Computed values

| Compound | Space group | Case | experimental value | Method | Remark | Result |
|---|---|---|---|---|---|---|
| ZrTi2GeO8 | Cm | +1.5% shear strain between [100] and [010] | - | rigid-ion Morse (force field) | - | E_strain 0.434 meV atom⁻¹; τ_shear 0.777 GPa |
| ZrCrSb2 | P-3m1 | - | - | PW91 | not the ground state | net spin moment 0.8 μB per atom |
| LuAgS2 | I41/amd, no. 141 | biaxially strained by +1.6% in the (100) plane | - | r2SCAN | - | electron effective mass m* 0.29 mₑ |
| Sn5Si6 | C2/c, no. 15 | pressure: 4 GPa | - | PBEsol | - | cell volume per atom 20 Å3/atom |
| FeZn7Ge4O16 | P-1 | - | - | PBE+U | - | heat of formation -1.9 eV/atom |
| SrEuRu4Al6 | P6/mmm, no. 191 | - | - | PBEsol | - | cell volume per atom 18 Å3/atom |
| SnGe5N8 | F-43m | -0.8% uniaxial strain along [001] | - | PBE | - | cell volume per atom 11 Å3/atom |
| SiGe | Amm2, no. 38 | biaxially strained by +2.4% in the (100) plane | - | PET-MAD-S 1.6 (machine-learned potential) | - | cell volume per atom 22 Å3/atom |
| tetradymite-type Sb2SeTe2 | R-3m | -1.6% biaxial strain in the (0001) plane | unstrained Sb2SeTe2 (R-3m): band gap = 0.34 eV (296 K, optical transmission) | PBE | - | theoretical bandgap 0.0 eV |
| CdSnO2 | P4mm, no. 99 | - | - | PBEsol+D3 | - | cell volume per atom 16 Å3/atom |
| GeS | R3m | +2% uniaxial strain along [0001], other dimensions held | unstrained GeS (Pnma): smallest direct gap = 1.59 eV (single crystal, 295 K, photoreflectance) | RPBE | - | theoretical lowest direct bandgap 0.417 eV |
| zinc-blende AlP | F-43m, no. 216 | biaxially strained by -0.8% in the (001) plane | - | PBE+D3(BJ) | - | cell volume per atom 20 Å3/atom |
| SnGe3O8 | P2 | -2% uniaxial strain along [001] | - | r2SCAN | doubtful | hole effective mass (harmonic mean over directions) 3.377 mₑ |
| HfZrBr4Cl4 | P2, no. 3 | under uniaxial strain of +1.5% in the [100] direction | - | PBE | - | theoretical bandgap 2.9 eV |
| WMo2C3 | P-6m2, no. 187 | pressure: 3 GPa | - | LDA | - | density of states within about 0.2 eV of the Fermi energy 0.191 states/eV per atom |
| V3RuCo2Si3 | Imm2, no. 44 | biaxially strained by +1.2% in the (001) plane | - | PBEsol | - | unit-cell edge length a 3.911 Å; lattice constant b 12.06 Å; cell length c 5.351 Å; mass density 6.000 g/cm3; mean nearest-neighbour (NN) spacing 2.345 Å; minimum distance from Ru to its nearest neighbors 2.323 Å |
| CsRb2V2F9 | P63/mmc, no. 194 | - | - | PBE+U | - | net spin moment 0.3 μB per atom |
| K2SeBr6 | Fm-3m, no. 225 | under uniaxial strain of -1% in the [110] direction | - | LDA | doubtful | hole effective mass (harmonic mean over directions) 0.812 mₑ |
| Au7GeSi | P3m1 | - | - | PBE | - | heat of formation 0.1 eV/atom |
| Bi2RuVO6 | P4/mmm, no. 123 | - | - | vdW-DF-C09 | - | density of states within about 0.2 eV of the Fermi energy 0.620 states/eV per atom; spin polarization P close to the Fermi level 52.60 %; largest local magnetic moment (spin contribution) 0.901 μ_B |
| TaPtSe4 | P2/m, no. 10 | keeping the VPtSe4 lattice | - | PBE+D3(BJ) | - | density of states within about 0.2 eV of the Fermi energy 0.586 states/eV per atom |
| Cd4SSe3 | P3m1, no. 156 | - | - | PET-OMat-S (machine-learned potential) | without LO-TO splitting | top zone-centre optical mode 258 cm-1 |
| pyrochlore Lu2Ti2O7 | Fd-3m | at 8 GPa | - | r2SCAN | - | theoretical lowest direct bandgap 3.128 eV |
| WReS3Se | - | sheet | - | PBEsol | doubtful | work function Φ 4.1 eV |